DFT-PBEsol gives strontium at the barium position in monoclinic intermetallic BaZnIn₄ in P2₁/m, no. 11 (on 1 of 4 sublattice sites) an a of 4.634 Å, a lattice parameter b of 7.488 Å, a unit-cell edge length c of 9.198 Å, an average distance from the dopant site to its 15 nearest neighbors of 3.591 Å and a relative change in volume per atom of -1.033 %. DFT (r2SCAN) predicts that trigonal Nb₆CN₂ in P3̄1m, no. 162 has an a of 5.341 Å, a unit-cell edge length c of 4.975 Å, a density of 8.072 g/cm³, a mean distance to the closest neighbouring atom of 2.170 Å and a min. internuclear distance of 2.168 Å. DFT (r2SCAN) predicts that In6GaAs7 in P1 has an a of 6.045 Å, a lattice parameter b of 7.399 Å and a unit-cell edge length c of 9.554 Å. r2SCAN+rVV10 predicts that gallium at the germanium position (site 1 of 8) in monoclinic Ge₈SSe₆Te in Pm, no. 6 (on 1 of 16 sublattice sites) has an a of 8.841 Å, a lattice parameter b of 3.841 Å, a unit-cell edge length c of 11.18 Å, an average distance from the dopant site to its 3 nearest neighbors of 2.654 Å and a relative change in volume per atom of -0.832 %. DFT (r2SCAN) gives titanium at the vanadium position in cubic intermetallic VRh₃ in Pm3̄m, no. 221 (25% Ti substitution) an a of 3.785 Å, an average distance from the dopant site to its 12 nearest neighbors of 2.697 Å and a relative change in volume per atom of 0.904 %. In the lab, UVC2 (Pnma) shows a = 5.523, b = 3.25, c = 10.714 Å (on the paper's own axes). DFT (r2SCAN) predicts that orthorhombic uranium vanadium carbide UVC₂ in Pnma, no. 62 has an a of 5.550 Å, a lattice parameter b of 3.192 Å and a unit-cell edge length c of 10.74 Å. hybrid DFT (HSE06) gives monoclinic Ba₄As₂ClI in P2/m, no. 10 an a of 8.313 Å, a lattice parameter b of 4.796 Å and a unit-cell edge length c of 8.482 Å. DFT (r2SCAN) predicts that hexagonal zirconium(II) oxide has an a of 5.286 Å, a unit-cell edge length c of 3.191 Å, a density of 6.918 g/cm³, a mean distance to the closest neighbouring atom of 2.184 Å and a mean Zr–neighbor distance (3 nearest neighbors) of 2.224 Å. DFT (r2SCAN) gives tetragonal intermetallic NbRh₅In₄ in P4/mmm, no. 123 an a of 3.063 Å, a unit-cell edge length c of 17.40 Å, a density of 10.85 g/cm³, a mean distance to the closest neighbouring atom of 2.769 Å and a min. internuclear distance of 2.767 Å. DFT-PBEsol predicts that Fe3Al4 in I4/mmm has an a of 2.972 Å, a unit-cell edge length c of 19.65 Å, a density of 5.271 g/cm³, a mean distance to the closest neighbouring atom of 2.457 Å and a min. internuclear distance of 2.450 Å. DFT (r2SCAN) predicts that cadmium at the indium position in monoclinic indium aluminum arsenide InAl₅As₆ in C2, no. 5 (on 1 of 4 sublattice sites) has an a of 12.84 Å, a lattice parameter b of 5.755 Å, a unit-cell edge length c of 8.103 Å, an average distance from the dopant site to its 4 nearest neighbors of 2.616 Å and a relative change in volume per atom of -0.059 %. DFT (r2SCAN) predicts that trigonal Zn₂Cd₂S₃Se in P3m1, no. 156 has an a of 4.021 Å, a unit-cell edge length c of 13.28 Å, a density of 4.740 g/cm³, a mean distance to the closest neighbouring atom of 2.401 Å and a mean Se–neighbor distance (4 nearest neighbors) of 2.509 Å. DFT (r2SCAN) gives orthorhombic intermetallic Zr₅In in Cmmm, no. 65 an a of 4.473 Å, a lattice parameter b of 13.77 Å, a unit-cell edge length c of 4.436 Å, a density of 6.940 g/cm³, a mean distance to the closest neighbouring atom of 3.150 Å and a min. internuclear distance of 3.150 Å. DFT-PBEsol predicts that tetragonal intermetallic CrMn₂Ni in P4/mmm, no. 123 (remark: doubtful) has an a of 2.892 Å, a unit-cell edge length c of 5.424 Å, a density of 8.074 g/cm³, a mean distance to the closest neighbouring atom of 2.449 Å and a min. internuclear distance of 2.444 Å. DFT (r2SCAN) predicts that Ge substituting for Bi in Ga2AsBi in I-42d (25% Ge) has an a of 5.924 Å, a unit-cell edge length c of 11.79 Å, an average distance from the dopant site to its 4 nearest neighbors of 2.468 Å and a relative change in volume per atom of -4.162 %. DFT (r2SCAN) gives tantalum at the gallium position in tetragonal AGS (on 1 of 10 sublattice sites) an a of 5.740 Å, a unit-cell edge length c of 10.56 Å, an average distance from the dopant site to its 4 nearest neighbors of 2.332 Å and a relative change in volume per atom of 1.091 %.